Task: estimate the DFT-PBEsol result for NiAs-type BaO (P63/mmc).
Answer: lowest Γ-point phonon frequency excluding acoustic modes (imaginary reported as negative) 82.58 1/cm

Task: estimate the DFT-r2SCAN result for rhombohedral Zn3Cd2Se2Te3 (R3m) (remark: without LO-TO splitting).
Answer: highest Γ-point phonon frequency 227 1/cm

Task: estimate the HISS+SOC result for trigonal SnMo3S6Se2 (P3m1) (remark: doubtful).
Answer: calculated electronic band gap 0.27 eV

Q: What does DFT-r2SCAN give for rhombohedral SrBaPBr (R3m)?
A: The lowest Γ-point phonon frequency excluding acoustic modes (imaginary reported as negative) is 60.75 1/cm, the lattice thermal conductivity at room temperature, averaged over x, y and z is 1.630 W m-1 K-1, the κ_lat ⊥ c at room temperature is 1.990 W m-1 K-1, the lattice thermal conductivity parallel to c (300 K) is 0.909 W m-1 K-1 and the average κL at room temperature (isotopically pure) is 1.640 W m-1 K-1.

Q: What does SevenNet-l3i5 (machine-learned potential) give for tetragonal B2NP (I-42d)?
A: The lowest Γ-point phonon frequency excluding acoustic modes (imaginary reported as negative) is 386.1 1/cm.

Q: What does DFT-PBEsol give for wolframite-type TaInO4 (+6.75% shear, axes [100] and [010])?
A: The energy relative to the unstrained structure is 12.28 meV/atom and the σ_shear is 4.789 GPa.

Task: estimate the AM05 result for rhombohedral In4Cu2Ni (R-3m).
Answer: calculated electronic band gap 0.00 eV

Q: What does mBJ give for Mg4ZnSe5 (R3m) (+3% uniaxial strain along [1-100], other dimensions held)?
A: The calculated electronic band gap is 3.08 eV.

Q: What does DFT-r2SCAN give for orthorhombic NbSi4C2Ge3 (Imm2) (remark: without LO-TO splitting)?
A: The highest Γ-point phonon frequency is 787 1/cm.

Task: estimate the DFT-HSE06 result for MgScAu2Si2 (P-6m2) (remark: doubtful: it includes the strain energy of another functional's geometry).
Answer: E_f -0.61 eV atom⁻¹

Task: estimate the DFT-r2SCAN result for tetragonal AlAs (P42/mnm) (uniaxially strained by -3.6% along [110]) (remark: without LO-TO splitting).
Answer: highest Γ-point phonon frequency 386 1/cm
As measured, unstrained AlAs (zinc blende, F-43m) has a highest zone-centre phonon of 363 cm⁻¹ (Raman).

Q: What does PET-OMat-S (machine-learned potential) give for Cd3Sn3S4Se2 (P3m1) (on the lattice of Pb3Sn3S4Se2) (remark: doubtful: the cells may differ in a second way, such as a distortion that only some of them made, so their differences needn't come from the stated change)?
A: The lowest Γ-point phonon frequency excluding acoustic modes (imaginary reported as negative) is -44.10 1/cm.